compound; symmetry; system; functional; remark; result; experiment
wurtzite-derived ZnSiN2; -; -; hybrid DFT (HSE06); -; theoretical energy gap 4.82 eV; -
cubic ZrTi3N; Pm-3m, cubic; -; DFT (r2SCAN); -; net magnetic moment μ 0.00 μB per atom; -
triclinic Li2SbS3; P-1, triclinic; -; hybrid DFT (HSE06); -; theoretical energy gap 2.60 eV; -
tetragonal Ga2MoO6; P42/mnm, tetragonal; -; r2SCAN+rVV10; -; enthalpy of formation -2.07 eV per atom; -
orthorhombic OsBr2F2; Cmmm, orthorhombic; -; the RPA on the spins' coupling (on r2SCAN+U's orbitals); -; RPA ferromagnetic stabilization energy -29 meV per magnetic atom; -
monoclinic Cs2Ba2O3; P21/c, monoclinic; -; hybrid DFT (HSE06); -; theoretical min. direct gap 3.05 eV; -
monoclinic La6CoIn2; C2/m, monoclinic; -; r2SCAN+DMFT at 600 K with a fixed double counting; -; magnetic-ion PDOS normalized to the total DOS at the poorer DMFT gap edge (0 when the gap is absent or determined by a wide band) 0.00 %; -
brownmillerite-type Ca2Al2O5; -; -; diffusion Monte Carlo on cohesion (with LDA's fixed nodes); -; DMC cohesive energy 6.04 eV per atom; -
cubic ErCu4Hg; F-43m, cubic; -; DFT (r2SCAN); -; enthalpy of formation -0.28 eV per atom; -
orthorhombic Tb11Rh4Cd9; Cmmm, orthorhombic; -; DFT (r2SCAN); -; enthalpy of formation -0.59 eV per atom; -
monazite TbPO4; -; -; hybrid DFT (HSE06); 4f levels left out; theoretical energy gap 7.77 eV; -
rhombohedral BiSbTe3; R3m, rhombohedral; -; hybrid DFT (HSE06); -; "theoretical min. direct gap 0.48 eV; theoretical Eg (with SOC) 0.06 eV"; -
MgHgTe2; R3m; -; DFT (r2SCAN); -; "mass per unit volume 5.76 g/cm3; energy relative to competing phases 11 meV per atom; E_coh per atom 2.30 eV per atom"; -
monoclinic Mg2Ni7; C2/m, monoclinic; (13-1)-oriented surface; DFT (r2SCAN); -; surface energy σ 1.98 J/m²; -
tetragonal KBaBiO4; P4/nmm, tetragonal; -; DFT (r2SCAN); -; compression modulus 73 GPa; -
orthorhombic CdCrO4; Cmcm, orthorhombic; (011)-oriented surface, non-spin-polarized; DFT (r2SCAN); -; ionization potential 7.75 eV; -
Ti2V4O9; P-3c1; -; hybrid DFT (HSE06); -; theoretical energy gap 1.77 eV; -
tetragonal MnFe5; P4/mmm, tetragonal; -; DFT (r2SCAN); -; "maximum local moment m_max 3.12 μB; magnetisation μ0M 0.00 T; absolute spin polarisation at the Fermi level 0.00 %; energy of the lowest non-ferromagnetic order relative to the ferromagnetic state -29 meV per magnetic atom"; -
orthorhombic MgGeN2; -; start: r²SCAN; G0W0@r2SCAN; -; "minimum direct G0W0 band gap (r2SCAN starting point) 4.64 eV; difference between the direct and fundamental band gaps (G0W0 from r2SCAN) 0.00 eV"; MgGeN2 (Pna21): band gap = 4.28 eV (film, optical transmittance)
sinoite (Si2ON2); -; -; r2SCAN+rVV10; -; "mass per unit volume 2.83 g/cm3; energy relative to competing phases -17 meV per atom; E_coh per atom 6.29 eV per atom"; density = 2.84 g/cm³ (sinoite, calculated from X-ray cell)
Mg3(BO3)(OH)2F; P21/m; -; r2SCAN, of the electrons alone, at long wavelengths; -; "RI 1.580; linear birefringence 0.036"; -
FeCo4Al3; R-3m; -; DFT (r2SCAN); -; volume 11.3 A^3/atom; -
monoclinic Na2LiMg(CO3)(PO4); P21/m, monoclinic; -; r2SCAN+U; -; mass per unit volume 2.66 g/cm3; -
K2Na(O2)2; Ibam; -; DFT (r2SCAN); -; volume 15.0 A^3/atom; -
Li2SnCl6; P-31m; -; r2SCAN+rVV10; -; compression modulus 33 GPa; -
triclinic Fe3Sn2Ge3; P-1, triclinic; -; DFT (r2SCAN); -; "rigidity modulus 25 GPa; E 69 GPa"; -
ZrTa3C4; R-3m; (01-18) surface; DFT (r2SCAN); -; workfunction 3.40 eV; -
rhombohedral Li2Mg3Cl8; R-3m, rhombohedral; -; DFT (r2SCAN); -; "rigidity modulus 13 GPa; E 33 GPa"; -
rhombohedral Th2Mn2Co15; R-3m, rhombohedral; (21-31)-oriented surface; DFT (r2SCAN); -; surface energy σ 2.16 J/m²; -
orthorhombic ScVO3; Ibca, orthorhombic; -; r2SCAN+U+rVV10; -; enthalpy of formation -3.22 eV per atom; -
ZnGeO3 ilmenite; -; -; DFT (r2SCAN); -; compression modulus 195 GPa; -
monoclinic H2S5; C2/c, monoclinic; -; r2SCAN+D4; -; volume 20.7 A^3/atom; -